{"compound": "BaNiSi(201) surface", "space_group": "Pnma", "system": "ISPIN = 1", "method": "r2SCAN", "surface energy [J/m^2]": 0.71}
{"compound": "ScOF (scandium oxyfluoride)", "space_group": "Fddd", "experimental value": "ScOF (P21/c): volume 11.46 Å³/atom (diffraction)", "method": "r2SCAN", "mean atomic volume [A^3/atom]": 12.3}
{"compound": "LaCuS2", "space_group": "P21/c", "method": "HSE06", "calculated Eg (direct) [eV]": 2.20}
{"compound": "BaGa2O4 (barium gallate)", "space_group": "P6322", "method": "r2SCAN", "calculated E_gap [eV]": 3.72}
{"compound": "TlPO3", "space_group": "P21/c", "method": "r2SCAN", "self-trapped hole level depth [eV]": 2.73, "hole self-trapping energy [eV]": 1.13}
{"compound": "half-Heusler YNiBi", "method": "r2SCAN+rVV10", "calculated Eg (direct) [eV]": 0.98}
{"compound": "YCoO3", "space_group": "Pnma", "method": "PET-MAD corrected by r2SCAN+U, by classical dynamics", "remark": "an upper limit", "log10 of the O tracer diffusion coefficient (or its upper bound) at 1200 K with 2% O vacancies, from MD with a DFT-corrected potential [cm²/s]": -8.23, "log O-ion conductivity (or upper bound) at 1200 K with 2% O vacancies [log₁₀ of S/cm]": -2.70}
{"compound": "PrMgGa", "space_group": "P-62m", "method": "r2SCAN", "remark": "4f moments left out", "net spin moment [μB per atom]": 0.00}
{"compound": "La2RhSi2", "space_group": "C2/m", "method": "r2SCAN", "mean atomic volume [A^3/atom]": 23.0}
{"compound": "Th2NiC2", "space_group": "I4/mmm", "method": "r2SCAN", "ρ [g/cc]": 10.40, "energy above the convex hull of competing phases [meV per atom]": -56, "cohesive energy Ec [eV atom⁻¹]": 6.82, "DOS(EF) [per eV per atom]": 0.26}
{"compound": "TiTcAl2", "space_group": "P4/mmm", "method": "PBEsol", "mean atomic volume [A^3/atom]": 14.7}
{"compound": "SrBi2O6", "space_group": "P-31m", "experimental value": "band gap 1.93 eV (PbSb2O6 type)", "method": "an optimally tuned hybrid with spin-orbit coupling", "calculated E_gap [eV]": 3.33}